First-principles data

compound	space group	system	theory	remark	result	experimental value
MoCr2	P63/mmc	(10-10) surface, 8.2 Å film	DFT-HSE06	-	calculated energy band gap 0.00 eV	-
Sr2SnO4(110) slab	Cmce	t_film = 5.2 Å	WC	-	calculated energy band gap 2.12 eV	bulk Sr2SnO4 (Cmce): optical gap = 4.6 eV (roughly, at an unstated temperature, by optical absorption)
FeGe2	P42/mnm	-	TPSSh	-	mean atomic volume 15.8 Å3/atom	-
GdTiO3	Pnma	-	DFT-PBEsol	doubtful	cell parameter a 5.619 Å; b-axis lattice constant 7.642 Å; unit-cell parameter c 5.340 Å; crystal density 7.332 g/cc; average nearest-neighbour interatomic distance 2.062 Å; shortest interatomic contact 1.994 Å	a = 5.701, b = 7.674, c = 5.403 Å (290 K, X-ray diffraction, on the paper's own axes)
Pb5SSe2Te2	I4mm	(010) surface, 9.3 Å film	GAM	doubtful: it includes the strain energy of another functional's geometry	surface energy γ 0.14 J/m^2	-
MnNi2S6	C2/m	sheet, 1 layer	HISS	-	EA 5.42 eV	-
CaZnSn	F-43m	(110) surface, 9.3 Å film	DFT-r2SCAN	-	average nearest-neighbour interatomic distance 2.788 Å; film thickness measured between the outermost atomic centers 8.739 Å; shortest interatomic contact 2.554 Å	-
beta-Ta2N	-	-	DFT-PBEsol	-	mean atomic volume 13.1 Å3/atom	-
SrAgCrTe3(010) slab	P21/m	t_film = 6.3 Å	DFT-r2SCAN	-	maximum local spin moment 3.597 μ_B	-
Pd2CuAl	Pmmm	-	PET-OMAD-S (machine-learned potential)	doubtful: it relaxed to a cell whose proportions differ from the given one's by over 8%	G_H 59.45 GPa; isotropic Young's modulus in the Voigt–Reuss–Hill (VRH) scheme 159.4 GPa; ν_H 0.341; longitudinal sound velocity v_l (polycrystalline) 5.116 km s⁻¹; isotropic aggregate V_S 2.516 km s⁻¹; elastic Debye temperature θ_D 354.0 K	-
Ca2Au3Zn6	P31m	neutral Au interstitial, 33-site supercell, all Δμ = 0 relative to the elemental phases	r2SCAN+SOC	doubtful: it includes the strain energy of another functional's geometry	defect formation energy -0.07 eV	-
WPt3Cu2(110) slab	P4/mmm	t_film = 3.9 Å	DFT (LDA)	-	work function φ 5.21 eV	-
MgY3Pd4	P4/mmm	neutral interstitial B, supercell of 32 atoms	r2SCAN+SOC	-	electronic DOS in a window of about ±0.4 eV centered on the Fermi energy 0.488 states/eV per atom	-
Hf2CN	R3m	-	DFT-HSE06	-	electronic DOS in a window of about ±0.4 eV centered on the Fermi energy 0.267 states/eV per atom	-
SrSn2Te3(100) slab	Immm	t_film = 9.1 Å	BEEF-vdW	-	ionization potential 4.43 eV	-
TiCoNi4Al4	Cm	(010) surface, 6.1 Å film	HISS	-	calculated energy band gap 0.00 eV	-
RbCdInCl6	P312	neutral Cl interstitial, 27-site supercell, all Δμ = 0 relative to the elemental phases	r2SCAN+D4	doubtful: it includes the strain energy of another functional's geometry	defect formation energy 0.61 eV	-
MgRh3In2	P-3m1	-	PET-OMat-S (machine-learned potential)	-	G_H 70.80 GPa; isotropic Young's modulus in the Voigt–Reuss–Hill (VRH) scheme 181.6 GPa; second-order elastic constant C11 239.8 GPa; second-order elastic constant C12 92.71 GPa; second-order elastic constant C13 83.83 GPa; second-order elastic constant C33 253.5 GPa	-
SrCF(010) slab	C2/m	t_film = 6.1 Å	DFT-HSE06	-	calculated minimum direct energy gap 4.389 eV	-
La2Pd4AgSb3	C222	As substituting for Sb (5-fold site), 1 in 9	DFT-r2SCAN	-	cell parameter a 6.470 Å; b-axis lattice constant 6.459 Å; unit-cell parameter c 10.56 Å; average distance from the dopant site to its 5 nearest neighbors 2.510 Å; volumetric strain based on volume per atom -1.260 %	-
VW4Si3	I4/mcm	-	DFT-r2SCAN	-	mean atomic volume 13.9 Å3/atom	-
ordered Ga0.25Al0.75P	Pmm2	-	DFT-HSE06	-	calculated largest gap near E_F 2.292 eV; calculated electronic gap between occupied and empty levels 2.292 eV	-
ordered CdSe0.75Te0.25(11-20) slab	R3m	t_film = 10.9 Å	HISS	-	ionization potential 6.25 eV	-
Zr2S3	P-31c	neutral Zr interstitial, 40-atom cell, Zr-rich	DFT (LDA)	doubtful: it includes the strain energy of another functional's geometry	defect formation energy -1.46 eV	-
Ti3Cu4Si2(10-10) slab	P-62m	t_film = 15.7 Å	DFT-PBEsol	-	electronic DOS in a window of about ±0.2 eV centered on the Fermi energy 0.592 states/eV per atom	-
Ge3C2	I-4m2	In substituting for Ge (site 1 of 4), 8.33% In	SOGGA	-	electronic DOS in a window of about ±0.4 eV centered on the Fermi energy 0.090 states/eV per atom	-
La6SnBi	P4/mmm	substitutional Ga impurity at the Sn site, 1 out of 4	DFT-HSE06	-	electronic DOS in a window of about ±0.4 eV centered on the Fermi energy 1.037 states/eV per atom	-
UNCl	P4/nmm	-	WC	-	maximum local spin moment 1.758 μ_B	-
K3NiO2	P42/mnm	(100) surface, 6.0 Å film	DFT-HSE06	doubtful: it includes the strain energy of another functional's geometry	surface energy γ 0.52 J/m^2	-
Nb2Cr3Fe	R-3m	substitutional Mo impurity at the Nb site, 1 out of 8	PET-OMat-S (machine-learned potential)	-	ΔE_sub 0.42 eV	-
TiTaMo4	Cmmm	(100) surface, 8.9 Å film	r2SCAN+SOC	-	work function φ 4.52 eV	-
GaB5N6	P-62m	-	rev-vdW-DF2	-	mean atomic volume 9.7 Å3/atom	-